DFT results

crystal; symmetry; lab value; method; result
m-lanthanum orthovanadate; -; b = 7.276, c = 6.724 Å (monoclinic monazite, 300 K, P21/n setting, powder XRD, on the paper's own axes); HSEsol; "a 6.642 angstrom; unit-cell edge length b 7.218 angstrom; cell parameter along the c axis 8.308 angstrom; β 125.60 deg"
gray As; R-3m; a = 3.76, c = 10.548 Å (trigonal); r2SCAN+D4; "a 3.751 angstrom; cell parameter along the c axis 10.863 angstrom"
ThRh₃; No. 221; a = 4.11 Å (AuCu3 type, polycrystal, 298 K, about 2% off stoichiometry, Rh-poor, X-ray powder diffraction); vdW-DF2; a 4.269 angstrom
PdPb₂; No. 140; a = 6.849, c = 5.833 Å (CuAl2 type, X-ray diffraction); HSE06+D3; "a 6.716 angstrom; cell parameter along the c axis 5.848 angstrom"
chalcopyrite AgFeSe2; I-42d; -; r2SCAN-L; "a 5.941 angstrom; cell parameter along the c axis 11.027 angstrom"
RbBi2; Fd-3m; a = 9.586 Å (cubic MgCu2-type Laves phase, time-of-flight neutron powder diffraction); optB86b-vdW; a 9.554 angstrom
Zr2SnC MAX phase; P63/mmc; a = 3.35, c = 14.57 Å (MAX phase); DFT (PBEsol); "a 3.335 angstrom; cell parameter along the c axis 14.605 angstrom"
YAB (yttrium aluminium borate); -; a = 9.287 Å; revTPSS; "a 9.322 angstrom; cell parameter along the c axis 7.234 angstrom"
Cs₂AgF₄; No. 64; -; optB86b-vdW; "a 14.392 angstrom; unit-cell edge length b 6.392 angstrom; cell parameter along the c axis 6.392 angstrom"
BaV₆O₁₁; No. 194; -; r2SCAN+rVV10; "a 5.790 angstrom; cell parameter along the c axis 13.174 angstrom"
pyrite-type SiAs2; Pa-3; a = 6.023 Å (diffraction); vdW-DF2; a 6.386 angstrom
KInS2; C2/c; -; AM05; "a 11.087 angstrom; unit-cell edge length b 11.088 angstrom; cell parameter along the c axis 15.126 angstrom; β 100.60 deg"